Na$_2$ZnPH(100) surface (P2$_1$/m) (d$_{slab}$ = 12.0 Å) was studied in r2SCAN+rVV10, where its E$_{vac}$ − E$_{VBM}$ equals 2.25 eV. The (11-20) surface of Mg2Pd4AuBi (R-3m) (11.3 Å film) was studied in DFT (r2SCAN), where its work function Φ equals 4.30 eV. CaCuAs(110) surface (I4$_1$md) (d$_{slab}$ = 4.3 Å) was studied in HSEsol+SOC (remark: doubtful: this k-mesh is coarse for a metal), where its E$_{vac}$ − E$_{VBM}$ equals 4.29 eV. chalcopyrite CuGaTe$_2$ was studied in OFR2, where its calculated widest band gap in the vicinity of the Fermi level equals 0.465 eV and its calculated gap between the highest occupied and lowest unoccupied levels equals 0.465 eV. Measurements on it find a band gap of 1.24 eV (at about 300 K). Within hybrid DFT (HSE06), BaCrO$_4$(001) surface (Cmcm) (d$_{slab}$ = 4.0 Å) is found to have an E$_{vac}$ − E$_{VBM}$ of 7.66 eV. D019 Ti$_3$Al(10-10) surface (d$_{slab}$ = 9.9 Å) was studied in DFT (LDA), where its work function Φ equals 3.43 eV. Neutral interstitial B in D019 Co$_3$Pt (P6$_3$/mmc) (calculated in a cell of 24 atoms) was studied in HSE03 (remark: doubtful: the cells may be in different spin or electronic states, so their differences needn't come from the stated change), where its density of states within about 0.4 eV of the Fermi energy equals 0.341 states/eV per atom, its electron spin polarization in an energy window around E$_F$ equals -41.63 %, its net μ$_{spin}$ per cell equals 36.8 μB and its highest spin magnetic moment among all atomic sites equals 2.181 μB. AmOCl(100) surface (P4/nmm) (d$_{slab}$ = 9.9 Å) was studied in DFT-PBEsol, where its surface energy σ equals 0.75 J m-2.